Calculated properties

[r²SCAN] LuSiB3O8 (P21/c): formation energy = -2.95 eV/atom
[r²SCAN] CaY4Ge3 (P-31m): formation energy = -0.89 eV/atom
[GGA-PBEsol] HfGa5Al2B4 (P-3m1): formation energy = -0.22 eV/atom
[GGA-PBEsol] TlAg4Te3 (P4/mmm): formation energy = -0.07 eV/atom
[r²SCAN+rVV10] Rb₂SeBr₂Cl₄ (I4/mmm, tetragonal): formation energy = -1.29 eV/atom
[GGA-PBE] Lu₂Sc₂NH₄ (P3̄m1, trigonal): formation energy = -0.82 eV/atom
[r²SCAN+rVV10] SrTe₃ (Cmcm, orthorhombic): formation energy = -0.85 eV/atom
[r²SCAN+rVV10] K₂Zn₂O(SO₄)₂ (I4, tetragonal): formation energy = -1.79 eV/atom
[r²SCAN+rVV10] Sn2AsBr (R-3m): formation energy = -0.27 eV/atom
[r²SCAN] Sc2GeB2 (P-6m2): formation energy = -0.77 eV/atom
[r²SCAN+rVV10] Ni₂TiTe₂ (R3̄m, rhombohedral): formation energy = -0.50 eV/atom
[r²SCAN+rVV10] potassium tin trichloride (KSnCl₃) (R3̄, rhombohedral): formation energy = -1.64 eV/atom
[r²SCAN] strontium thiocyanate (Sr(SCN)₂) (C2/c, monoclinic): formation energy = -0.56 eV/atom
[r²SCAN] Pt₃Al₅Si (Imm2, orthorhombic): formation energy = -0.91 eV/atom
[r²SCAN+rVV10] Ge₆SiAs₄ (Cm, monoclinic): formation energy = -0.01 eV/atom
[LAK] Ca₃MgSi₂ (P2₁/m, monoclinic): formation energy = -0.43 eV/atom
[r²SCAN+D4] ordered BiI₀.₅Br₀.₅ (C2/m, monoclinic): formation energy = -0.44 eV/atom
[r²SCAN] ordered In₀.₅Ga₀.₅S (R3m, rhombohedral): formation energy = -0.70 eV/atom
[r²SCAN] bismuth tungsten oxide (Bi₂WO₆) (Aea2, orthorhombic): formation energy = -1.84 eV/atom [measured: Bi2WO6 (Pca21): formation enthalpy -1441 kJ/mol (oxide-melt solution calorimetry)]
[r²SCAN] W₂NiB₂ (Immm, orthorhombic): formation energy = -0.46 eV/atom
[r²SCAN] CaAu5 (P6/mmm): formation energy = -0.43 eV/atom
[r²SCAN+rVV10] GeNb3S6 (P63/mcm): formation energy = -1.14 eV/atom
[r²SCAN] NaCuH3 (Pm-3m): formation energy = -0.08 eV/atom
[r²SCAN+rVV10] NaAsSe₂ (Cc, monoclinic): formation energy = -0.64 eV/atom